Simulation summary

At the phonons alone in r2SCAN, at 300 K level, Al1 Mo1 Si1 [P3₂12, No. 153] shows a r2SCAN electron mean free path at room temperature, including any spin-orbit correction of 4.4 nm and a phonon-limited electrical resistivity at room temperature (r2SCAN, including any spin-orbit correction) of 47.00 μΩ-cm. At the the Boltzmann equation for a metal (on r2SCAN's electron-phonon coupling, with PBEsol's spin-orbit correction) level, Pd3Bi2S2 [I213] shows a r2SCAN electron mean free path at room temperature, including any spin-orbit correction of 6.6 nm, an intrinsic (phonon-limited) resistivity ρ at room temperature of 65.14 μΩ-cm, a ρ(300 K) for 8 nm × 8 nm wire (r2SCAN, SOC-corrected where applicable) of 105.0 μΩ-cm, an electron Drude lifetime τ_D at room temperature from r2SCAN, with spin–orbit correction if any of 10.1 fs, a r2SCAN electrical resistivity anisotropy ratio (max/min, including any SOC correction) of 1.00 and a r2SCAN electron-phonon resistivity at room temperature in the lowest-resistivity direction, including any SOC correction of 65.14 μΩ-cm. According to the Boltzmann equation for a metal (on r2SCAN's electron-phonon coupling, with PBEsol's spin-orbit correction), Ti2PbSi3 [Pmmn] has a r2SCAN electron mean free path at room temperature, including any spin-orbit correction of 4.4 nm, a phonon-limited electrical resistivity at room temperature (r2SCAN, including any spin-orbit correction) of 71.55 μΩ-cm, a ρ(300 K) for 8 nm × 8 nm wire (r2SCAN, SOC-corrected where applicable) of 79.8 μΩ-cm, an electron Drude lifetime τ_D at room temperature from r2SCAN, with spin–orbit correction if any of 11.9 fs, a resistivity anisotropy ρ_max/ρ_min of 2.64 and an electron-phonon resistivity at room temperature along the direction of highest conductivity of 53.44 μΩ-cm. At the phonons alone in r2SCAN, at 300 K level, Ag1 Cu4 Sm1 [F4̄3m, No. 216] shows a r2SCAN electron mean free path at room temperature, including any spin-orbit correction of 8.7 nm and an intrinsic (phonon-limited) resistivity ρ at room temperature of 29.19 μΩ-cm. At the phonons alone in r2SCAN, at 300 K level, Mo1 Zn7 [Fm3̄m, No. 225] shows a r2SCAN electron mean free path at room temperature, including any spin-orbit correction of 11.1 nm and a phonon-limited electrical resistivity at room temperature (r2SCAN, including any spin-orbit correction) of 17.24 μΩ-cm. According to phonons alone in r2SCAN, at 300 K, Ru5 Si3 [Pbam, No. 55] has a r2SCAN electron mean free path at room temperature, including any spin-orbit correction of 2.3 nm and a phonon-limited electrical resistivity at room temperature (r2SCAN, including any spin-orbit correction) of 77.26 μΩ-cm. According to phonons alone in r2SCAN, at 300 K, Pd3 S4 [R3̄m, No. 166] has a r2SCAN electron mean free path at room temperature, including any spin-orbit correction of 5.7 nm and a phonon-limited electrical resistivity at room temperature (r2SCAN, including any spin-orbit correction) of 34.59 μΩ-cm. According to phonons alone in r2SCAN, at 300 K, C54 titanium digermanide [Fddd, No. 70] has a r2SCAN electron mean free path at room temperature, including any spin-orbit correction of 11.0 nm and a phonon-limited electrical resistivity at room temperature (r2SCAN, including any spin-orbit correction) of 14.09 μΩ-cm. At the phonons alone in r2SCAN, at 300 K level, C1 Nb1 Zr3 [C2/m, No. 12] shows a r2SCAN electron mean free path at room temperature, including any spin-orbit correction of 2.9 nm and an intrinsic (phonon-limited) resistivity ρ at room temperature of 90.05 μΩ-cm. At the phonons alone in r2SCAN, at 300 K level, SrPd [Cmcm] shows a r2SCAN electron mean free path at room temperature, including any spin-orbit correction of 30.2 nm and a phonon-limited electrical resistivity at room temperature (r2SCAN, including any spin-orbit correction) of 26.97 μΩ-cm. At the the Boltzmann equation for a metal (on r2SCAN's electron-phonon coupling, with PBEsol's spin-orbit correction) level, Bi1 Te2 Th3 [P4/mmm, No. 123] shows a r2SCAN electron mean free path at room temperature, including any spin-orbit correction of 9.8 nm, a phonon-limited electrical resistivity at room temperature (r2SCAN, including any spin-orbit correction) of 27.35 μΩ-cm, a ρ(300 K) for 8 nm × 8 nm wire (r2SCAN, SOC-corrected where applicable) of 37.4 μΩ-cm, an electron Drude lifetime τ_D at room temperature from r2SCAN, with spin–orbit correction if any of 14.3 fs, a r2SCAN electrical resistivity anisotropy ratio (max/min, including any SOC correction) of 1.31 and a r2SCAN electron-phonon resistivity at room temperature in the lowest-resistivity direction, including any SOC correction of 25.17 μΩ-cm. At the phonons alone in r2SCAN, at 300 K level, Ag2 Ca1 Si2 [I4/mmm, No. 139] shows a r2SCAN electron mean free path at room temperature, including any spin-orbit correction of 17.1 nm and an intrinsic (phonon-limited) resistivity ρ at room temperature of 9.00 μΩ-cm. At the phonons alone in r2SCAN, at 300 K level, Al1 Ge1 Sc1 [Cmcm, No. 63] shows a r2SCAN electron mean free path at room temperature, including any spin-orbit correction of 11.1 nm and a phonon-limited electrical resistivity at room temperature (r2SCAN, including any spin-orbit correction) of 20.63 μΩ-cm. At the phonons alone in r2SCAN, at 300 K level, Sc4As3S [Cmmm] shows a r2SCAN electron mean free path at room temperature, including any spin-orbit correction of 13.9 nm and an intrinsic (phonon-limited) resistivity ρ at room temperature of 16.65 μΩ-cm. At the the Boltzmann equation for a metal (on r2SCAN's electron-phonon coupling, with PBEsol's spin-orbit correction) level, Hf2Ga [I4/mcm] shows a r2SCAN electron mean free path at room temperature, including any spin-orbit correction of 3.4 nm, a phonon-limited electrical resistivity at room temperature (r2SCAN, including any spin-orbit correction) of 38.38 μΩ-cm, a ρ(300 K) for 8 nm × 8 nm wire (r2SCAN, SOC-corrected where applicable) of 27.5 μΩ-cm, an electron Drude lifetime τ_D at room temperature from r2SCAN, with spin–orbit correction if any of 7.6 fs, a resistivity anisotropy ρ_max/ρ_min of 2.73 and an electron-phonon resistivity at room temperature along the direction of highest conductivity of 22.15 μΩ-cm. According to phonons alone in r2SCAN, at 300 K, N3 O1 Ti3 [I4̄3m, No. 217] has a r2SCAN electron mean free path at room temperature, including any spin-orbit correction of 2.8 nm and an intrinsic (phonon-limited) resistivity ρ at room temperature of 140.20 μΩ-cm. At the the Boltzmann equation for a metal (on r2SCAN's electron-phonon coupling, with PBEsol's spin-orbit correction) level, Pd1 Sb1 Zr1 [Pnma, No. 62] shows a r2SCAN electron mean free path at room temperature, including any spin-orbit correction of 3.5 nm, a phonon-limited electrical resistivity at room temperature (r2SCAN, including any spin-orbit correction) of 85.47 μΩ-cm, a ρ(300 K) for 8 nm × 8 nm wire (r2SCAN, SOC-corrected where applicable) of 83.9 μΩ-cm, an electron Drude lifetime τ_D at room temperature from r2SCAN, with spin–orbit correction if any of 9.6 fs, a resistivity anisotropy ρ_max/ρ_min of 2.05 and an electron-phonon resistivity at room temperature along the direction of highest conductivity of 63.48 μΩ-cm. According to phonons alone in r2SCAN, at 300 K, P2 Sc3 [Pnma, No. 62] has a r2SCAN electron mean free path at room temperature, including any spin-orbit correction of 5.1 nm and a phonon-limited electrical resistivity at room temperature (r2SCAN, including any spin-orbit correction) of 66.59 μΩ-cm. According to the Boltzmann equation for a metal (on r2SCAN's electron-phonon coupling, with PBEsol's spin-orbit correction), S1 Sb4 Sc5 [I4/mmm, No. 139] has a r2SCAN electron mean free path at room temperature, including any spin-orbit correction of 5.4 nm, an intrinsic (phonon-limited) resistivity ρ at room temperature of 88.64 μΩ-cm, a ρ(300 K) for 8 nm × 8 nm wire (r2SCAN, SOC-corrected where applicable) of 117.0 μΩ-cm, an electron Drude lifetime τ_D at room temperature from r2SCAN, with spin–orbit correction if any of 8.0 fs, a r2SCAN electrical resistivity anisotropy ratio (max/min, including any SOC correction) of 1.48 and a r2SCAN electron-phonon resistivity at room temperature in the lowest-resistivity direction, including any SOC correction of 79.04 μΩ-cm. According to the Boltzmann equation for a metal (on r2SCAN's electron-phonon coupling, with PBEsol's spin-orbit correction), Ca3 Ge4 Ir4 [I4̄3m, No. 217] has a r2SCAN electron mean free path at room temperature, including any spin-orbit correction of 2.4 nm, an intrinsic (phonon-limited) resistivity ρ at room temperature of 195.05 μΩ-cm, a ρ(300 K) for 8 nm × 8 nm wire (r2SCAN, SOC-corrected where applicable) of 241.3 μΩ-cm, an electron Drude lifetime τ_D at room temperature from r2SCAN, with spin–orbit correction if any of 6.6 fs, a r2SCAN electrical resistivity anisotropy ratio (max/min, including any SOC correction) of 1.00 and a r2SCAN electron-phonon resistivity at room temperature in the lowest-resistivity direction, including any SOC correction of 195.05 μΩ-cm. When it is measured, the resistivity is 400 μΩ cm (polycrystal, 300 K, four-probe). At the phonons alone in r2SCAN, at 300 K level, Co3 Dy1 Si2 [Imma, No. 74] shows a r2SCAN electron mean free path at room temperature, including any spin-orbit correction of 13.7 nm and an intrinsic (phonon-limited) resistivity ρ at room temperature of 20.93 μΩ-cm. According to phonons alone in r2SCAN, at 300 K, In6Se3S2 [R-3m] has a r2SCAN electron mean free path at room temperature, including any spin-orbit correction of 5.6 nm and an intrinsic (phonon-limited) resistivity ρ at room temperature of 106.86 μΩ-cm. At the the Boltzmann equation for a metal (on r2SCAN's electron-phonon coupling, with PBEsol's spin-orbit correction) level, Hf1 N4 Zr3 [R3̄m, No. 166] shows a r2SCAN electron mean free path at room temperature, including any spin-orbit correction of 4.6 nm, an intrinsic (phonon-limited) resistivity ρ at room temperature of 17.46 μΩ-cm, a ρ(300 K) for 8 nm × 8 nm wire (r2SCAN, SOC-corrected where applicable) of 25.6 μΩ-cm, an electron Drude lifetime τ_D at room temperature from r2SCAN, with spin–orbit correction if any of 4.4 fs, a r2SCAN electrical resistivity anisotropy ratio (max/min, including any SOC correction) of 1.14 and a r2SCAN electron-phonon resistivity at room temperature in the lowest-resistivity direction, including any SOC correction of 16.77 μΩ-cm. At the phonons alone in r2SCAN, at 300 K level, Ca3 Ga4 Rh4 [I4̄3m, No. 217] shows a r2SCAN electron mean free path at room temperature, including any spin-orbit correction of 7.6 nm and a phonon-limited electrical resistivity at room temperature (r2SCAN, including any spin-orbit correction) of 72.24 μΩ-cm. At the phonons alone in r2SCAN, at 300 K level, cubic perovskite BaNbO3 [Pm-3m] shows a r2SCAN electron mean free path at room temperature, including any spin-orbit correction of 16.0 nm and a phonon-limited electrical resistivity at room temperature (r2SCAN, including any spin-orbit correction) of 9.94 μΩ-cm. According to the Boltzmann equation for a metal (on r2SCAN's electron-phonon coupling, with PBEsol's spin-orbit correction), Ge4 Hf1 Sc1 [Amm2, No. 38] has a r2SCAN electron mean free path at room temperature, including any spin-orbit correction of 10.5 nm, an intrinsic (phonon-limited) resistivity ρ at room temperature of 19.42 μΩ-cm, a ρ(300 K) for 8 nm × 8 nm wire (r2SCAN, SOC-corrected where applicable) of 31.1 μΩ-cm, an electron Drude lifetime τ_D at room temperature from r2SCAN, with spin–orbit correction if any of 13.0 fs, a r2SCAN electrical resistivity anisotropy ratio (max/min, including any SOC correction) of 3.09 and a r2SCAN electron-phonon resistivity at room temperature in the lowest-resistivity direction, including any SOC correction of 14.06 μΩ-cm. At the phonons alone in r2SCAN, at 300 K level, α-yttrium trialuminide shows a r2SCAN electron mean free path at room temperature, including any spin-orbit correction of 12.3 nm and a phonon-limited electrical resistivity at room temperature (r2SCAN, including any spin-orbit correction) of 15.31 μΩ-cm. At the phonons alone in r2SCAN, at 300 K level, alpha-zirconium shows a r2SCAN electron mean free path at room temperature, including any spin-orbit correction of 3.9 nm and a phonon-limited electrical resistivity at room temperature (r2SCAN, including any spin-orbit correction) of 42.15 μΩ-cm. At the the Boltzmann equation for a metal (on r2SCAN's electron-phonon coupling, with PBEsol's spin-orbit correction) level, alpha-Ta2C [P-3m1] shows a r2SCAN electron mean free path at room temperature, including any spin-orbit correction of 14.9 nm, a phonon-limited electrical resistivity at room temperature (r2SCAN, including any spin-orbit correction) of 26.60 μΩ-cm, a ρ(300 K) for 8 nm × 8 nm wire (r2SCAN, SOC-corrected where applicable) of 57.2 μΩ-cm, a τ_Drude(300 K) of 24.7 fs, a r2SCAN electrical resistivity anisotropy ratio (max/min, including any SOC correction) of 1.39 and a r2SCAN electron-phonon resistivity at room temperature in the lowest-resistivity direction, including any SOC correction of 21.60 μΩ-cm. At the the Boltzmann equation for a metal (on r2SCAN's electron-phonon coupling, with PBEsol's spin-orbit correction) level, Hf2Zr2N3 [C2/m] shows a r2SCAN electron mean free path at room temperature, including any spin-orbit correction of 5.0 nm, an intrinsic (phonon-limited) resistivity ρ at room temperature of 33.37 μΩ-cm, a ρ(300 K) for 8 nm × 8 nm wire (r2SCAN, SOC-corrected where applicable) of 38.2 μΩ-cm, an electron Drude lifetime τ_D at room temperature from r2SCAN, with spin–orbit correction if any of 8.9 fs, a r2SCAN electrical resistivity anisotropy ratio (max/min, including any SOC correction) of 1.62 and a r2SCAN electron-phonon resistivity at room temperature in the lowest-resistivity direction, including any SOC correction of 25.68 μΩ-cm. According to phonons alone in r2SCAN, at 300 K, In1 Pd2 Se3 [P3̄m1, No. 164] has a r2SCAN electron mean free path at room temperature, including any spin-orbit correction of 5.3 nm and an intrinsic (phonon-limited) resistivity ρ at room temperature of 62.02 μΩ-cm. According to phonons alone in r2SCAN, at 300 K, Ni7 Sc4 Si6 [Im3̄m, No. 229] has a r2SCAN electron mean free path at room temperature, including any spin-orbit correction of 2.4 nm and an intrinsic (phonon-limited) resistivity ρ at room temperature of 108.56 μΩ-cm.